DFT results

Calculations on Al8PAs5Sb2 [R3m] ((11-20) plane strained biaxially by +0.5%) with hybrid DFT (HSE06) yield a volume of 24.2 Å³ per atom.

In the lab, unstrained CrB2 (P6/mmm) shows a volume of 7.82 Å³/atom (diffraction). Calculations on AlB2-type chromium diboride ((0001) plane strained biaxially by -1.5%) with PET-OMat-S (machine-learned potential) yield a volume of 7.5 Å³ per atom.

With MACE-MPA-0+D3(BJ) (machine-learned potential), we obtain for LiTlO [Pmmn] a volume of 18.3 Å³ per atom.

With hybrid DFT (HSE06), we obtain for LaYAsSb [R3m] a volume of 29.5 Å³ per atom.

With PET-OMat-S (machine-learned potential), we obtain for Hf3NbO8 [P-4m2] ((001) plane strained biaxially by -1.5%) a volume of 10.9 Å³ per atom.

Calculations on BaNi2HfO6 [R-3c] with PBE+U yield a volume of 15.0 Å³ per atom.

With DFT (PBEsol), we obtain for Cu4Cd3GeBi4 [P-43m] a volume of 21.8 Å³ per atom.

With DFT (r2SCAN), we obtain for Ta3NbW2Pt2 [Pmm2] a volume of 16.8 Å³ per atom.

With r2SCAN+D4, we obtain for MgZn3O4 [Pmc2_1] a volume of 11.8 Å³ per atom.

Calculations on Co2NiGeSi2 [P4/mmm] with MACE-MPA-0 (machine-learned potential) yield a volume of 11.3 Å³ per atom.

With hybrid DFT (HSE06), we obtain for Pt4In3Ge [I4/mmm] a volume of 17.2 Å³ per atom.

Calculations on Ni7Ge [P-6m2] with DFT (r2SCAN) (remark: doubtful) yield a volume of 10.8 Å³ per atom.